CaMg(AsO4)F (C2/c): calculated and measured properties

Density: measured: 3.77 g/cm³ (tilasite, single crystal); 3.7 g/cm³ (tilasite) | calculated: r2SCANh 3.83 g/cm³; r2SCAN 3.8 g/cm³; HSE06 3.75 g/cm³; r2SCAN+rVV10 3.85 g/cm³
Volume: measured: 12.11 Å³/atom (diffraction) | calculated: PET-MAD-S 1.6 (machine-learned potential) 12.15 Å³/atom; r2SCAN 12.14 Å³/atom; rMS-RPBEl 12.95 Å³/atom; SevenNet-0 (machine-learned potential) 12.74 Å³/atom; PBEsol 12.15 Å³/atom; HSE06 12.27 Å³/atom; r2SCAN+rVV10 11.98 Å³/atom; r2SCAN+D3(BJ)-ATM 12.02 Å³/atom; r2SCANh 12.06 Å³/atom; SevenNet-l3i5 (machine-learned potential) 12.74 Å³/atom